{"compound": "TlBaHfTaO6", "space_group": "F-43m", "method": "DFT (r2SCAN)", "energy gain upon hole self-trapping [eV]": 0.01, "position of the hole polaron level relative to the valence band edge [eV]": 1.29}
{"compound": "CaAl2O4", "space_group": "Fd-3m", "method": "DFT (r2SCAN)", "atomic volume [A^3/atom]": 10.8, "measured": "CaAl2O4 (P21/c): volume = 12.76 Å³/atom (diffraction)"}
{"compound": "InAl3P4", "space_group": "P63mc", "method": "the study of doping limits (r²SCAN, against HSE06's band edges)", "E_pin(p-type) − E_VBM [eV]": -0.28, "n-type pinning energy below the CBM [eV]": -0.44, "larger of the doping-limit offsets EC − E_lim(n) and E_lim(p) − EV [eV]": -0.28}
{"compound": "Pm3BiO6", "space_group": "Ia-3", "method": "DFT (r2SCAN)", "remark": "4f moments left out", "total magnetic moment per atom [μB per atom]": 0.00}
{"compound": "TiAuB", "space_group": "P-3m1", "method": "DFT (r2SCAN)", "crystallographic density Dx [g cm⁻³]": 10.85, "cohesion energy [eV/atom]": 5.44, "N(EF) [per eV per atom]": 0.35}
{"compound": "Rh3SnBi", "space_group": "P-6m2", "method": "r²SCAN+rVV10", "total magnetic moment per atom [μB per atom]": 0.00}
{"compound": "LT-ZrMo2O8", "method": "hybrid DFT (HSE06)", "calculated band gap Eg [eV]": 4.86}
{"compound": "FeCo8", "space_group": "I4/mmm", "method": "DFT (r2SCAN)", "shear modulus [GPa]": 81, "Young's modulus [GPa]": 215}
{"compound": "TlVSiO5", "space_group": "P3121", "method": "a learned potential, on slabs that it relaxed and DFT didn't", "area-weighted surface energy of the Wulff shape (MLIP-relaxed slabs, no DFT relaxation) [J/m2]": 0.35, "area fraction of the dominant facet family in the Wulff shape (MLIP-relaxed slabs, no DFT relaxation) [%]": 87, "flatness of the Wulff construction from slabs optimized with a machine-learned interatomic potential and not with DFT": 1, "equilibrium morphology elongation (slabs optimised with an ML potential, not with DFT)": 4.04, "ECS sphericity from MLFF-relaxed slabs without DFT relaxation": 0.73}
{"compound": "Sc3SbS3", "space_group": "I4132", "method": "DFT (r2SCAN)", "atomic volume [A^3/atom]": 23.1}
{"compound": "KIrSb", "space_group": "P4/nmm", "method": "r²SCAN+rVV10", "ΔEf [eV/atom]": -0.29}
{"compound": "BeAl2SiO6", "space_group": "Pnma", "method": "DFT (r2SCAN)", "ΔEf [eV/atom]": -3.09}
{"compound": "ZrRh2Bi(110) surface", "space_group": "I4/mmm", "method": "DFT (PBEsol)", "γ_surf [J/m2]": 1.23}
{"compound": "ReSeS", "space_group": "P-1", "method": "HSE06 with spin-orbit coupling", "Eg,dir − Eg (HSE06+SOC) [eV]": 0.02, "decrease in the HSE06 bandgap on including SOC [eV]": 0.14}
{"compound": "Chevrel-phase Mo3Te4(01-12) surface", "method": "DFT (r2SCAN)", "work function Φ [eV]": 5.22}
{"compound": "SrGeO3", "space_group": "I41/a", "method": "DFT (r2SCAN)", "crystallographic density Dx [g cm⁻³]": 5.15, "E_hull (compound itself excluded from the hull) [meV per atom]": 71, "cohesion energy [eV/atom]": 5.29, "measured": "SrGeO3 (triclinic, P-1): density = 4.47 g/cm³ (direct density measurement)"}